First-principles data

Compound; Space group; Case; expt.; Functional; Remark; Result
tetragonal NbCu; #123; -; -; GGA-PBEsol; -; "C13 144.4 GPa; C33 249.4 GPa; C44 110.4 GPa; Poisson's ratio (Hill) 0.355; speed of sound (longitudinal, polycrystalline) 5.409 km/s; transverse elastic wave velocity in the polycrystal 2.562 km/s"
HgZnS2; P3m1; -; -; GGA-PBEsol; -; "C13 48.41 GPa; C33 128.9 GPa; C44 19.71 GPa; Poisson's ratio (Hill) 0.350; speed of sound (longitudinal, polycrystalline) 3.942 km/s; transverse elastic wave velocity in the polycrystal 1.893 km/s"
rhombohedral LiNbCl6; #148; -; -; GGA-PBEsol; -; "C13 8.78 GPa; C33 37.24 GPa; C44 11.38 GPa; Poisson's ratio (Hill) 0.203; speed of sound (longitudinal, polycrystalline) 3.180 km/s; transverse elastic wave velocity in the polycrystal 1.942 km/s"
rhombohedral TiMoN; #160; -; -; GGA-PBE; -; "C13 161.7 GPa; C33 406.5 GPa; C44 17.49 GPa; direction-averaged Drude plasma frequency 4.175 eV; in-plane Drude plasma frequency 4.232 eV; ωp ∥ c 4.058 eV"
tetragonal CuAgCl2; #115; -; -; GFN1-xTB (tight binding); doubtful: it relaxed to a cell whose proportions differ from the given one's by over 8%; "C13 48.35 GPa; C33 59.26 GPa; C44 10.21 GPa"
tetragonal Zr2CO; #123; -; -; r2SCAN meta-GGA; -; "C13 90.28 GPa; C33 523.9 GPa; C44 111.1 GPa; Poisson's ratio (Hill) 0.249; speed of sound (longitudinal, polycrystalline) 7.726 km/s; transverse elastic wave velocity in the polycrystal 4.468 km/s"
tetragonal ordered InP0.8As0.2; #82; -; -; GGA-PBEsol; -; "C13 51.04 GPa; C33 91.49 GPa; C44 41.55 GPa; Poisson's ratio (Hill) 0.292; estimated Vickers hardness (empirical correlation) 4.699 GPa; speed of sound (longitudinal, polycrystalline) 4.626 km/s"
CaMg2Bi2; P-3m1; -; -; PBEsol+D3(BJ)-ATM; -; "C13 24.39 GPa; C33 67.65 GPa; C44 30.00 GPa; Poisson's ratio (Hill) 0.243; speed of sound (longitudinal, polycrystalline) 3.593 km/s; transverse elastic wave velocity in the polycrystal 2.093 km/s"
rhombohedral ordered Sn0.75Si0.25O2; #148; -; -; GGA-PBE; -; "C13 88.55 GPa; C33 383.5 GPa; C44 83.31 GPa; Poisson's ratio (Hill) 0.274; speed of sound (longitudinal, polycrystalline) 7.045 km/s; transverse elastic wave velocity in the polycrystal 3.933 km/s"
trigonal LaYS3; #156; -; -; GGA-PBEsol; -; "C13 55.65 GPa; C33 64.03 GPa; C44 42.44 GPa; Poisson's ratio (Hill) 0.372; speed of sound (longitudinal, polycrystalline) 4.506 km/s; transverse elastic wave velocity in the polycrystal 2.034 km/s"
trigonal MgCdZn2S4; #156; -; -; GGA-PBEsol; -; "C13 45.23 GPa; C33 119.8 GPa; C44 19.50 GPa"
tetragonal ordered AlAs0.5Sb0.5; #115; -; -; r2SCAN+D3(BJ); -; "C13 49.30 GPa; C33 101.7 GPa; C44 48.55 GPa; Poisson's ratio (Hill) 0.260; estimated Vickers hardness (empirical correlation) 5.762 GPa; speed of sound (longitudinal, polycrystalline) 5.394 km/s"
trigonal ScAlGaN3; #156; -; -; GGA-PBEsol; -; "C13 93.92 GPa; C33 504.9 GPa; C44 118.3 GPa; Poisson's ratio (Hill) 0.244; speed of sound (longitudinal, polycrystalline) 8.945 km/s; transverse elastic wave velocity in the polycrystal 5.202 km/s"
RbSr2AsBr2; P-6m2; -; -; GGA-PBEsol; -; "C13 11.86 GPa; C33 49.91 GPa; C44 12.99 GPa; Poisson's ratio (Hill) 0.271; speed of sound (longitudinal, polycrystalline) 3.288 km/s; transverse elastic wave velocity in the polycrystal 1.843 km/s"
rhombohedral Cd3MgS3Se; #160; -; -; GGA-PBEsol; -; "C13 41.58 GPa; C33 91.51 GPa; C44 14.56 GPa; Poisson's ratio (Hill) 0.368; speed of sound (longitudinal, polycrystalline) 4.254 km/s; transverse elastic wave velocity in the polycrystal 1.944 km/s"
γ-TiAl; P4/mmm; -; TiAl (γ, P4/mmm): Poisson's ratio = 0.238; WC; -; "C13 91.76 GPa; C33 177.9 GPa; C44 120.1 GPa; Poisson's ratio (Hill) 0.255; speed of sound (longitudinal, polycrystalline) 7.396 km/s; transverse elastic wave velocity in the polycrystal 4.243 km/s"
tetragonal Pb3ZrTi2O9; #99; -; -; GGA-PBE; -; "C13 51.28 GPa; C33 37.61 GPa; C44 27.22 GPa"
tetragonal ScAlSb2; #123; -; -; GGA-PBEsol; -; "C13 32.65 GPa; C33 118.5 GPa; C44 10.41 GPa; Poisson's ratio (Hill) 0.340; speed of sound (longitudinal, polycrystalline) 4.283 km/s; transverse elastic wave velocity in the polycrystal 2.110 km/s"
HfNbC2; P4/mmm; -; -; DFT-LDA; -; "C13 114.5 GPa; C33 705.5 GPa; C44 190.1 GPa; Poisson's ratio (Hill) 0.205; speed of sound (longitudinal, polycrystalline) 7.474 km/s; transverse elastic wave velocity in the polycrystal 4.551 km/s"
ZnSiP2; I-42d; on the lattice of ZnGeP2; -; r2SCAN meta-GGA; -; "C13 48.00 GPa; C33 130.8 GPa; C44 72.04 GPa; Poisson's ratio (Hill) 0.195; speed of sound (longitudinal, polycrystalline) 6.816 km/s; transverse elastic wave velocity in the polycrystal 4.197 km/s"
tetragonal VO2; #139; -; -; GGA-PBE; -; "C13 77.19 GPa; C33 124.0 GPa; C44 15.49 GPa; highest spin magnetic moment among all atomic sites 0.742 μ_B; Poisson's ratio (Hill) 0.436"
tetragonal ordered Hf0.5Zr0.5N; #123; -; -; GGA-PBE; -; "C13 110.6 GPa; C33 562.6 GPa; C44 118.8 GPa; Poisson's ratio (Hill) 0.255; speed of sound (longitudinal, polycrystalline) 6.686 km/s; transverse elastic wave velocity in the polycrystal 3.837 km/s"
tetragonal YGaN2; #115; -; -; DFT-LDA; -; "C13 123.5 GPa; C33 178.3 GPa; C44 22.38 GPa"
rhombohedral MgCdSn2O6; #146; -; -; GGA-PBE; -; "C13 73.38 GPa; C33 178.7 GPa; C44 43.10 GPa; Poisson's ratio (Hill) 0.313; speed of sound (longitudinal, polycrystalline) 5.781 km/s; transverse elastic wave velocity in the polycrystal 3.018 km/s"
ScIn2GaO6; R3; -; -; GGA-PBE; -; "C13 103.8 GPa; C33 230.2 GPa; C44 60.81 GPa; Poisson's ratio (Hill) 0.321; speed of sound (longitudinal, polycrystalline) 6.460 km/s; transverse elastic wave velocity in the polycrystal 3.316 km/s"
ω-Zr; -; -; Poisson's ratio = 0.311 (ultrasonic velocities), longitudinal speed of sound = 4.996 km/s (polycrystal, ultrasonic interferometry at about 7-11 GPa), transverse speed of sound = 2.616 km/s (polycrystal, ultrasonic interferometry at about 7-11 GPa); GGA-PBEsol; -; "C13 51.48 GPa; C33 204.8 GPa; C44 29.81 GPa; Poisson's ratio (Hill) 0.316; speed of sound (longitudinal, polycrystalline) 4.865 km/s; transverse elastic wave velocity in the polycrystal 2.526 km/s"
WNb3; P4/mmm; -; -; GGA-PBE; -; "C13 155.8 GPa; C33 287.0 GPa; C44 25.50 GPa; Poisson's ratio (Hill) 0.410; speed of sound (longitudinal, polycrystalline) 4.785 km/s; transverse elastic wave velocity in the polycrystal 1.868 km/s"
tetragonal GaBN2; #115; -; -; GGA-PBEsol; -; "C13 176.2 GPa; C33 503.0 GPa; C44 214.7 GPa; Poisson's ratio (Hill) 0.223; estimated Vickers hardness (empirical correlation) 27.09 GPa; speed of sound (longitudinal, polycrystalline) 9.666 km/s"
trigonal S; #152; -; -; GGA-PBEsol; -; "C13 6.95 GPa; C33 120.3 GPa; C44 7.25 GPa"
SiZrCN; P4/mmm; -; -; GGA-PBEsol; -; "C13 80.62 GPa; C33 338.2 GPa; C44 101.8 GPa; Poisson's ratio (Hill) 0.211; speed of sound (longitudinal, polycrystalline) 8.845 km/s; transverse elastic wave velocity in the polycrystal 5.353 km/s"
tetragonal Ag3Cl2Br; #139; -; -; GFN1-xTB (tight binding); -; "C13 40.38 GPa; C33 96.60 GPa; C44 0.57 GPa; Poisson's ratio (Hill) 0.446; speed of sound (longitudinal, polycrystalline) 3.418 km/s; transverse elastic wave velocity in the polycrystal 1.066 km/s"
tetragonal RuAl2; #123; -; -; revPBE; -; "C13 79.20 GPa; C33 312.2 GPa; C44 69.54 GPa"